Within HSE06 hybrid DFT, ZrAu2In (space group Pmmm) is found to have a cell volume per atom of 19.8 A^3/atom. Experiment gives ZrAu2In (Fm-3m) a volume of 19.05 Å³/atom (diffraction). Li2SrGeS2Se2 (space group C2, monoclinic) was studied in DFT (PBEsol), where its average ε_∞ equals 5.689 and its orientationally averaged refractive index in the long-wavelength limit equals 2.385. La3FeBi (space group R3m) (+1% biaxial strain in the (0001) plane) was studied in HSE06 hybrid DFT (remark: without LO-TO splitting), where its maximum zone-center phonon frequency (no LO-TO splitting) equals 138 cm^-1. Within r2SCAN meta-GGA, Nb3Au2 (space group I4/mmm) is found to have a phonon resistivity ρ_ph perpendicular to c at T = 300 K of 26.50 μΩ-cm, a c-axis electron-phonon resistivity at 300 K of 38.16 μΩ-cm, an electron-phonon mass enhancement parameter λ of 0.506 and an electronic mean free path at T = 300 K of 5.022 nm.